Compound, Space group, Case, Theory, Remark, Result, measured
ZnCoBa2N, P4/mmm, "cobalt-site magnesium, 1 of 6 replaced", DFT (r2SCAN), -, density of states within about 0.4 eV of the Fermi level 0.625 states/eV per atom, -
Sc2GeTe(11-20), R3m, slab thickness = 5.9 Å, DFT (PBEsol), -, density of states within about 0.2 eV of the Fermi level 0.736 states/eV per atom, -
ZnNbF6, R-3, -, PET-MAD-S 1.6 (machine-learned potential), without LO-TO splitting, highest zone-center phonon frequency 634 cm⁻¹, -
Cs2Ge3Te5, C2/m, -, r²SCAN+rVV10, -, volume 38 Å³ per atom, -
Zn2Ca5Sb, Fmmm, "neutral antimony vacancy, simulation box of 32 atoms", r²SCAN-L, -, density of states within about 0.4 eV of the Fermi level 0.873 states/eV per atom, -
CuAu3(10-10), P63/mmc, slab thickness = 9.7 Å, SevenNet-l3i5 (machine-learned potential), -, surface energy 0.7 J/m², -
NiPd7, Fm-3m, "nickel-site cobalt, 1 of 4 replaced", DFT (PBEsol), -, density of states within about 0.4 eV of the Fermi level 1.565 states/eV per atom; spin polarisation near the Fermi level -30.61 %; largest spin moment on one atom 2.228 μB, -
NiPt3, -, "(100) thin film, film thickness ~8 Å", DFT (PBEsol), -, lattice constant a 3.827 Å; lattice constant b 7.641 Å; mean distance to the nearest neighbour 2.627 Å; height between the outermost atoms 5.662 Å, -
Cu3Se2Cl2, I213, -, DFT (r2SCAN), -, volume 22 Å³ per atom, -
AlCo3Sc2, P63/mmc, -, hybrid DFT (HSE06), -, density of states within about 0.4 eV of the Fermi level 0.610 states/eV per atom, -
CaIrO3-type magnesium metagermanate, -, "germanium-site ruthenium, 1 of 6 replaced", hybrid DFT (HSE06), -, theoretical widest gap near the Fermi level 2.466 eV; theoretical gap between filled and empty levels 2.466 eV; net spin moment of the cell 2 μB, "undoped MgGeO3 (Pbca): optical gap 5.68 eV (polycrystal, 295 K, diffuse reflectance)"
SrTe (strontium telluride), P63/mmc, -, evGW0@PBEsol, -, theoretical band gap 3.0 eV, SrTe (Fm-3m): smallest direct gap 3.6 eV (optical spectroscopy)
Ni5Pt6Si(010), Cmmm, slab thickness = 11.5 Å, DFT (PBEsol), -, surface energy 2.4 J/m², -
Ti3Cu2O8, C2/m, "neutral lithium interstitial, simulation box of 26 atoms", M08-SO, not the ground state; doubtful, theoretical widest gap near the Fermi level 4.257 eV; theoretical gap between filled and empty levels 4.257 eV, -
SrGeN2, P21/c, "neutral germanium vacancy, simulation box of 32 atoms", DFT (LDA), -, net spin moment of the cell 4.001 μB; largest spin moment on one atom 0.599 μB, -
CrMo2VN4, P-6m2, -, DFT (r2SCAN), -, volume 9 Å³ per atom, -
Pt3Bi2Se2, I213, "Br substituting for Se, 1 in 8", r²SCAN+SOC, -, density of states within about 0.4 eV of the Fermi level 0.287 states/eV per atom, -
AlY3O, Pm-3m, -, DFT (LDA), -, density of states within about 0.4 eV of the Fermi level 0.577 states/eV per atom, -
CaGe2O5, P-1, "Re substituting for Ge (site 1 of 3), 1 in 8", DSH, -, theoretical widest gap near the Fermi level 4.191 eV; theoretical gap between filled and empty levels 4.191 eV; net spin moment of the cell 3 μB; largest spin moment on one atom 1.797 μB, -
HfFr4Te4(110), I-42m, slab thickness = 21.9 Å, DFT (r2SCAN), -, theoretical band gap 2.5 eV, -
CuPt3, C2/m, -, DFT (r2SCAN), -, lattice constant a 4.742 Å; lattice constant b 2.738 Å; lattice constant c 9.055 Å, -
ordered NiGa0.8Al0.2(101), P4/mmm, slab thickness = 8.5 Å, hybrid DFT (HSE06), -, theoretical band gap 0.0 eV, -
NiPt3Co2, P1, -, PBEsol+DMFT, -, largest lasting moment of a d shell in the paramagnet 1.454 μB; largest instantaneous moment of a d shell 1.845 μB; mass enhancement of the quasiparticles 3.035, -
Cu2Ag2TiTe4, C2, -, optB88-vdW, -, volume 27 Å³ per atom, -